formula & space group & case & method & remark & volume [Å³ per atom] & measured \\
\hline
tetrataenite (FeNi) & - & started as Cmmm & DFT (PBEsol) & - & 10.8 & volume 11.49 Å³/atom (diffraction) \\
BST 50/50 & Amm2, no. 38 & +1.2% biaxial strain in the (001) plane & rigid-ion Morse (force field) & doubtful & 12.7 & - \\
rocksalt barium monoselenide & Fm$\bar{3}$m, no. 225 & +3.6% uniaxial strain along [111] & AM05 & - & 36.2 & unstrained BaSe (Fm-3m): volume 35.94 Å³/atom (diffraction) \\
Mn$_{4}$Mg$_{3}$O$_{7}$ & Immm, no. 71 & -3.6% biaxial strain in the (100) plane & rigid-ion Morse (force field) & - & 9.9 & - \\
cubic germanium(II) sulfide & Fm$\bar{3}$m, no. 225 & at 2.5 GPa & optB88-vdW & - & 20.1 & GeS (Pnma) at ambient pressure: volume 20.54 Å³/atom (diffraction) \\
Hf2WTaO8 & Cmmm & -3% biaxial strain in the (001) plane & DFT-LDA & - & 11.4 & - \\
Cu$_{2}$Rb$_{2}$Cl$_{3}$Br$_{3}$ & Cm, no. 8 & - & DFT (PBEsol) & - & 25.7 & - \\
metallic silver & - & - & revPBE & - & 18.6 & volume 17.06 Å³/atom (diffraction) \\
Mg$_{2}$CdSb$_{2}$ & P$\bar{3}$m1, no. 164 & - & MACE-MPA-0 (machine-learned potential) & - & 27.9 & - \\
Al$_{2}$B$_{3}$N$_{4}$P & Cm, no. 8 & at 6 GPa & rev-vdW-DF2 & - & 10.3 & - \\
CoFe & P21/m & - & PET-OMat-S (machine-learned potential) & - & 11.4 & CoFe (Pm-3m): volume 11.66 Å³/atom (diffraction) \\
BiAg$_{2}$AsS$_{4}$ & C2/m, no. 12 & - & PET-OMat-S+D3(BJ) (machine-learned potential) & - & 19.9 & - \\
HfNiSi & F-43m & - & DFT (PBE) & - & 16.2 & - \\
Co$_{3}$Ta$_{3}$Ge$_{2}$Si & P$\bar{6}$, no. 174 & - & SevenNet-0 (machine-learned potential) & - & 14.0 & - \\
IrNi3Si4 & R3 & - & DFT (PBEsol) & - & 11.7 & - \\
InYN$_{2}$ & P4/nmm, no. 129 & - & DFT (PBE) & - & 14.0 & - \\
Zn$_{4}$MgO$_{5}$ & Cm, no. 8 & +1% biaxial strain in the (100) plane & DFT (PBE) & - & 12.5 & - \\
yttrium monoaluminate & Imma, no. 74 & -1% biaxial strain in the (001) plane & MACE-MPA-0 (machine-learned potential) & - & 10.3 & unstrained YAlO3 (P63/mmc): volume 12.34 Å³/atom (diffraction) \\
WZrO$_{5}$ & Pm, no. 6 & - & DFT (r2SCAN) & - & 13.7 & - \\
AlInO$_{3}$ & Imma, no. 74 & -1% biaxial strain in the (010) plane & CHGNet 0.3.0+D3(BJ) (machine-learned potential) & - & 10.0 & - \\
Zr$_{3}$GeSn$_{2}$ & Cm, no. 8 & - & LAK & - & 22.8 & - \\
HfNbTiN3 & Imm2 & - & vdW-DF-C09 & - & 10.6 & - \\
trilithium tantalate & Pmn2$_{1}$, no. 31 & - & DFT (PBEsol) & - & 11.1 & Li3TaO4 (C2/c): volume 9.43 Å³/atom (293 K, diffraction) \\
tricalcium divanadate & C2/m, no. 12 & - & PBE+U & - & 13.7 & - \\